Calculated properties

LDA run on Ag1 Ga1 Hf1 [P-6m2], in the HfAgSi lattice finished: theoretical energy band gap = 0.0 eV
PET-OMAD-S (machine-learned potential) run on Br1 Ca2 P1 [R-3m], in the Ca2PI lattice finished: elastic modulus C44 = 7.71 GPa, ν_VRH = 0.265, aggregate compressional wave velocity VP = 3.970 km s⁻¹, polycrystalline shear wave velocity = 2.246 km s⁻¹, Debye temperature ΘD from the average sound velocity = 243.4 K
vdW-DF2 run on Hg2 S1 Se1 [I-42d] finished: volume = 32 Å³/atom
r2SCAN run on B2 P1 Sb1 [R3m], (0001) plane strained biaxially by +3% finished: length of lattice vector a = 3.573 angstrom, cell parameter along the c axis = 16.96 angstrom, density = 4.630 g/cc, average nearest-neighbor distance = 2.061 angstrom, shortest center-to-vertex distance in the P coordination polyhedron = 1.937 angstrom, distance from P to its farthest first-shell neighbor = 2.150 angstrom
HSE06 run on Ga2 Te5 [I4/m], (001) plane strained biaxially by +2.4% finished: theoretical energy band gap = 1.7 eV; vs experiment: Ga2 Te5 (I4/m): smallest direct gap = 1.36 eV (film, optical absorption corrected for scattering)
r2SCAN+D3(BJ) run on S2 Se1 Te1 Zr2 [P3m1], (0001) plane strained biaxially by +1.5% finished: volume = 26 Å³/atom
HSE06 run on hexagonal Gd2O3 [P-3m1] (remark: doubtful: the k-points may have missed a band edge, or a crossing of bands) finished: theoretical energy band gap = 5.5 eV; vs experiment: Gd2O3 (Ia-3): band gap = 5.6 eV
PBEsol run on B1 In2 P3 [I-4m2], uniaxial strain ε = -3% along [001] finished: strain energy = 5.903 meV atom⁻¹, longitudinal stress in uniaxial tension (+) or compression (−) = -2.976 GPa